First-principles data

At the DFT-PBEsol level, rock-salt yttrium nitride (001) (12.1 Å thick layer) shows a mean distance to the nearest neighbour of 2.353 Å, a distance between the film's outermost nuclei of 9.588 Å and a shortest distance between two atoms of 2.324 Å. According to DFT-PBE, orthorhombic ordered Ga₀.₂Al₀.₈As (100) (Imm2) (4.1 Å thick layer) has a surface energy of 0.55 J/m2. At the DFT-r2SCAN level, aluminum arsenide (110) (10.0 Å thick layer) (remark: doubtful: it includes the strain energy of another functional's geometry) shows a surface energy of 0.87 J/m2. According to DFT-PBEsol, γ-stannous fluoride has a volume of 17.4 Å³/atom. Experiment gives SnF2 (P212121) a volume of 18.11 Å³/atom (diffraction). At the DFT-PBEsol level, monoclinic Al₆P₃As₂Sb (100) (C2) (12.0 Å thick layer) shows an ionization energy of 5.29 eV. According to DFT-r2SCAN, MgLa6Pb (P1) has a density of states within about 0.4 eV of the Fermi level of 1.184 states/eV per atom. At the DFT-PBE level, monoclinic Ba₂MnO₃ (001) (C2/c) (12.7 Å thick layer) (remark: not the ground state) shows a surface energy of 0.59 J/m2. At the DFT-PBE level, a neutral N vacancy (next to 1 Al and 3 B) in trigonal AlBN₂ (P3m1) (-1% biaxial strain in the (0001) plane, 36-atom supercell) shows a largest spin moment on one atom of 0.198 μB.